Computed values

When BiTaO4 (Pnna) is calculated with r2SCAN with independent particles and HSE06's gap, at 589 nm, the birefringence at 589 nm, if that lies below the direct gap is 0.037 and the refractive index at 589 nm, if that lies below the direct gap is 2.29.

When MgB4 (magnesium tetraboride) (Pnma) is calculated with strained cells' levels (r2SCAN, without spin-orbit coupling), the electrons' deformation potential is 1.9 eV.

When Zn2CdTe3 (Imm2) is calculated with r2SCAN+rVV10, the density is 5.75 g/cm³, the energy above competing phases is 6 meV/atom and the cohesive energy is 2.56 eV/atom.

When Ca2ScNbO6 (P21/c) is calculated with r2SCANh, the calculated band gap is 4.72 eV.

We ran r2SCAN+rVV10 with the gap of HSE06, with independent particles on ZB indium arsenide and found that its film's extinction coefficient k at 193 nm is 2.65 and its film's refractive index n at 193 nm is 1.49.

When Ca2SnO4 (calcium orthostannate) (Pbam) is calculated with DD-RSH-CAM with spin-orbit coupling, the calculated band gap is 5.85 eV. As measured, it has a band gap of 5.05 eV.

When perovskite calcium zirconium sulfide (Pnma) is calculated with DFT (r2SCAN), the shear modulus is 41 GPa and the Young's modulus is 104 GPa.

When zincblende aluminum arsenide is calculated with DFT (r2SCAN), the electron-phonon coupling λ with 0.1 electrons per atom in r2SCAN is 0.32, the logarithmic mean energy of the phonons that couple with 0.1 electrons per atom in r2SCAN is 18.0 meV, the superconducting temperature by anisotropic theory with 0.1 electrons per atom in r2SCAN is 0.2 K and the superconducting temperature with 0.1 electrons per atom in r2SCAN is 0.1 K.

When stannite-type HgCu2GeTe4 (temperature: 300, mass of: Hg, mass: 65.0) is calculated with Boltzmann equation in r2SCAN, with Hg's mass set to 65, the mean width of the phonons, as a share of their frequency, at 300 K by the Boltzmann equation in r2SCAN, with one element's mass changed is 1.82 %, the share of the lattice thermal conductivity that is tunnelling between modes at 300 K by the Boltzmann equation in r2SCAN, with one element's mass changed is 2.02 %, the share of the heat-carrying phonons' scattering that is by four-phonon collisions at 300 K by the Boltzmann equation in r2SCAN, with one element's mass changed is 23.0 % and the free path beyond which half of the heat is carried at 300 K by the Boltzmann equation in r2SCAN, with one element's mass changed is 90.5 nm.

We ran DFT (r2SCAN) on YPt7Ge2 (I4/mmm) and found that its density is 15.78 g/cm³, its energy above competing phases is 10 meV/atom, its cohesive energy is 5.87 eV/atom and its states at Fermi level is 0.28 per eV per atom.

When W5V3 (P4/mmm) is calculated with DFT (r2SCAN), the volume is 14.8 Å³/atom.

When the (01-15) surface of AlHgSbTe (R3m) is calculated with r2SCAN+rVV10 (remark: may be polar), the surface energy is 0.54 J/m2.

We ran DFT (PBEsol) on the (211) surface of inverse perovskite InEr3N and found that its surface energy is 1.62 J/m2.

When the (0001) surface of PbTiO3 (lead titanate) (R-3) is calculated with r2SCAN+rVV10, the surface energy is 0.15 J/m2.

When B20 RhGe (P213) is calculated with r2SCAN, harmonic, the lowest optical phonon at Γ (negative if imaginary) by r2SCAN is 105 cm⁻¹, the highest phonon at Γ without the LO shift by r2SCAN is 284 cm⁻¹, the lowest phonon among the waves that double the cell (negative if imaginary) by r2SCAN is 59 cm⁻¹, the most imaginary phonon (negative, or 0 if there is none) by r2SCAN is 0 cm⁻¹, the top of the phonon spectrum by r2SCAN is 295 cm⁻¹ and the mean phonon frequency by r2SCAN is 165 cm⁻¹.

When FeNi2SbO6 (R3) is calculated with r2SCAN+U, the free path beyond which half of the heat is carried at 300 K by the Boltzmann equation in r2SCAN+U is 77.2 nm and the share of the heat-carrying phonons' scattering that is by four-phonon collisions at 300 K by the Boltzmann equation in r2SCAN+U is 2.8 %.

We ran r2SCAN+D4 on Ge3Te4 (R-3m) and found that its shear modulus is 6 GPa and its Young's modulus is 16 GPa.

We ran r2SCAN+U with the gap of HSE06, with independent particles on In2V2O7 (C2/m) and found that its film's extinction coefficient k at 365 nm is 1.20 and its film's refractive index n at 365 nm is 1.81.

We ran DFT (r2SCAN) on the (11-20) surface of ordered YMg1.5Zn1.5 (R3m) and found that its work function is 3.85 eV.

We ran DD-r2SCANH with spin-orbit coupling on Ga2GeO5 (Pnnm) and found that its calculated band gap is 6.17 eV.

When SnMgCs2Te4 (I-42m) is calculated with strained cells' stresses (r2SCAN), the longitudinal modulus, as AMSET was given it is 29 GPa.

When PtHo2 (Pnma) is calculated with DFT (r2SCAN), the density is 11.97 g/cm³, the energy above competing phases is -27 meV/atom and the states at Fermi level is 0.86 per eV per atom.

When the (10-10) surface of hexagonal InFeO3 (P6_3/mmc) is calculated with r2SCAN+U, the surface energy is 1.17 J/m2.

We ran r2SCAN+rVV10 on MoTe2O7 (P2_1/c) and found that its shear modulus is 26 GPa and its Young's modulus is 64 GPa.

When Zr6ZnPb2 (P-62m) is calculated with anisotropic Eliashberg theory in r2SCAN, the superconducting temperature by anisotropic Eliashberg theory in r2SCAN is 1.1 K.

When Sc3Ho2Se6 (C2/m) is calculated with anisotropic Eliashberg theory in r2SCAN, the superconducting temperature by anisotropic Eliashberg theory in r2SCAN is 0.3 K.

We ran DFT-LDA on RuNi8 (I4/mmm) and found that its formation energy is 0.05 eV/atom.

When Mn2Ge3O8 (C2/m) is calculated with r2SCAN+U, the bulk modulus is 165 GPa.

We ran r2SCAN+rVV10 on Zr2HfSb4 (I-42d) and found that its shear modulus is 46 GPa and its Young's modulus is 120 GPa.

When wurtzite InP (P63mc) is calculated with r2SCAN, without spin-orbit coupling, over all directions, the electron effective mass is 0.09 m_e. Experiment gives InP (P63mc) an electron mass of 0.078 m_e (nanostructure, along c, magneto-photoluminescence up to 29 T).

When La2PtGe (Amm2) is calculated with linear response in r2SCAN, the electron-phonon coupling λ is 0.31.

We ran hybrid DFT (HSE06) on Ag4O3 (I4_1/amd) and found that its magnetic moment is 0.00 μB/atom.